* Sc12Cu5Sn (space group Immm), (010) surface: RPBE RPBE-calculated hydrogen adsorption energy ΔE_H* -1.13 eV
* HfSi6Te8 (space group R-3): r²SCAN+rVV10 ΔHf 0.00 eV per atom
* In4Sn3O12 (space group P-1), sulfur interstitial (S(i)): a hydrogen-like model (on r²SCAN's band mass) (remark: a hydrogen-like estimate) donor level below the CBM 0.01 eV
* Mo13Cr3 (space group Amm2): DFT-r2SCAN bulk modulus B 228 GPa
* ordered GaTe0.5S0.5(0001) surface (space group P3m1): r²SCAN+rVV10 (remark: from the mean of two unlike faces) depth of the conduction band minimum below the vacuum level in semilocal DFT 4.02 eV, E_vac − E_VBM (semilocal DFT) 5.01 eV
* wurtzite BeO (space group P63mc): DD-RSH-CAM computed electronic band gap 11.71 eV; vs measured: band gap = 10.6 eV
* NaLi2MnO4 (space group Pmn21): r²SCAN+U largest local moment 1.58 μB, saturation magnetic polarisation Js 0.26 T, energy of the lowest non-ferromagnetic order relative to the ferromagnetic state 1 meV per magnetic atom
* Ta3Co5 (space group R-3m): DFT-r2SCAN shear modulus of elasticity 95 GPa, Young's modulus of elasticity 249 GPa
* KMgSbTe3 (space group P21/m): r²SCAN+rVV10 ΔHf -0.74 eV per atom
* Bi(TeO3)I (space group P21/c): HSE06+D3 cell volume per atom 20.1 Å³ per atom; vs measured: Bi(TeO3)I (P4/nmm): volume = 19.68 Å³/atom (293 K, diffraction)
* Sr15Cu8SnIr8O48 (space group P1): r²SCAN+U cell volume per atom 12.3 Å³ per atom
* Ag24OS7F8 (space group R3), (11-23) surface: DFT-r2SCAN E_surf 0.37 J/m2